According to HSE06+D3(BJ), strontiofluorite (SrF₂) (pressure: 20 GPa) has a computed energy gap of 10.23 eV.

At the GGA-PBEsol level, VAs (P6₃/mmc, #194) (in the unit cell of VP) shows a computed energy gap of 0.00 eV. In the lab, unstrained VAs (Pnma) shows a band gap of 0 eV (metallic, no gap).

At the GGA-PBEsol level, Al₆P₅N (P31m, #157) shows a computed energy gap of 1.42 eV.

At the HSEsol level, hexagonal NiTe shows a computed energy gap of 0.00 eV.

At the B3PW91 level, B1 BaSe (pressure: 2 GPa) shows a computed energy gap of 3.13 eV. Measurements on BaSe (Fm-3m) at ambient pressure find a band gap of 3.7 eV.

According to PBE0, GaAs (+1.5% (001) biaxial strain) has a computed energy gap of 1.80 eV. As measured, unstrained GaAs (zincblende, F-43m) has a band gap of 1.43 eV.

At the AM05 level, AuAg₂Pd (P6̄m2, #187) shows a computed energy gap of 0.00 eV.

At the GGA-PBEsol level, Zn₂STe (R3m, #160) shows a computed energy gap of 0.25 eV. When ZnS0.5Te0.5 (alloy) is measured, the band gap is 2.36 eV.

According to HSE06@PBE, hexagonal LiO (P6₃/mmc, #194) (+3% (112̄0) biaxial strain) has a computed energy gap of 4.22 eV. When unstrained LiO (P63/mmc) is measured, the optical gap is 3.0 eV (powder, 295 K, UV/Vis diffuse reflectance).

At the RPBE level, TiTaGe2 (P4/mmm) shows a computed energy gap of 0.00 eV.

According to LDA, Be₂C (Fm3̄m, #225) (-3% (001) biaxial strain) has a computed energy gap of 0.97 eV.

According to GLLB-SC, 2H-AgCoO₂ (P6₃/mmc, #194) has a computed energy gap of 1.55 eV.

According to TASK, defect chalcopyrite CdGa2S4 (I-4) (at 3 GPa) has a computed energy gap of 3.89 eV. When CdGa2S4 (I-4) at ambient pressure is measured, the band gap is 3.44 eV.

According to HSE03, wurtzite ZnS (P6₃mc, #186) (+1.6% (0001) biaxial strain) has a computed energy gap of 3.24 eV. When unstrained ZnS (2H, P63mc) is measured, the band gap is 3.91 eV (2 K, gap at Gamma).

At the WC level, NbC (P6₃/mmc, #194) (in the unit cell of NbN) shows a computed energy gap of 0.00 eV. Measurements on unstrained NbC (Fm-3m) find a band gap of 0 eV (a metal, no gap).

According to B3LYP, cubic BaF₂ (+2.4% axial strain along [001] at fixed cross-section) has a computed energy gap of 8.96 eV. Experiment gives unstrained BaF2 (Fm-3m) a band gap of 10.59 eV.

At the vdW-DF-C09 level, Ag3Al (Fm-3m) shows a computed energy gap of 0.00 eV.

At the SCAN level, ScC₂ (P6/mmm, #191) shows a computed energy gap of 0.00 eV.

According to HSE, MgZnSe₂ (R3̄m, #166) has a computed energy gap of 1.24 eV.

According to HSE, delafossite LaCuO₂ (R3̄m, #166) has a computed energy gap of 3.95 eV.

At the PBE0@PBE level, rock-salt CaS (Fm3̄m, #225) (+1.6% (111) biaxial strain) shows a computed energy gap of 4.14 eV. As measured, unstrained CaS (NaCl type, Fm-3m) has a band gap of 4.43 eV (single crystal, 2 K, indirect, X conduction band to Γ valence band).

According to HSE06@PBE, B₈PN₇ (P3m1, #156) has a computed energy gap of 4.29 eV.

At the LAK level, AlB₂N₂P (P3m1, #156) ((0001) biaxial strain, ε_∥ = +1.5%, ε_⊥ = 0) shows a computed energy gap of 1.03 eV.

According to PBE0@PBE, ZnTe (F-43m) (at 1.5 GPa) has a computed energy gap of 3.07 eV. As measured, ZnTe (F-43m) at ambient pressure has a band gap of 2.26 eV (bulk).

According to GGA-PBE, antiperovskite CdCNi₃ has a computed energy gap of 0.00 eV. As measured, it has a band gap of 0 eV (cubic anti-perovskite, a metal, no gap).

According to HSE06@PBE, BaHgO₂ (R3̄m, #166) has a computed energy gap of 3.93 eV.

According to GW (G0W0@PBE), 2H-LiNbS₂ (P6₃/mmc, #194) has a computed energy gap of 1.06 eV.

At the GGA-PBEsol level, Mg₄AgPd₃Sb₄ (P4̄3m, #215) shows a computed energy gap of 0.00 eV.

At the GGA-PBEsol level, wurtzite MgSe (pressure: 3 GPa) shows a computed energy gap of 2.74 eV. Measurements on MgSe (zinc blende, F-43m) at ambient pressure find a band gap of 4.05 eV (300 K).

According to r²SCAN, RbBr (Fm3̄m, #225) (in the unit cell of KBr) has a computed energy gap of 5.28 eV. Experiment gives unstrained RbBr (rock salt, Fm-3m) a band gap of 7.2 eV (mostly low-temperature values).

According to LDA, fluorite-type LaH₂ (Fm3̄m, #225) (-1% (001) biaxial strain) has a computed energy gap of 0.00 eV. Measurements on unstrained LaH2 (Fm-3m) find a band gap of 0 eV (metallic, no gap).

At the mBJ level, zinc-blende ZnSe (F-43m) (at 2 GPa) shows a computed energy gap of 2.97 eV. As measured, ZnSe (F-43m) at ambient pressure has a band gap of 2.6 eV (300 K).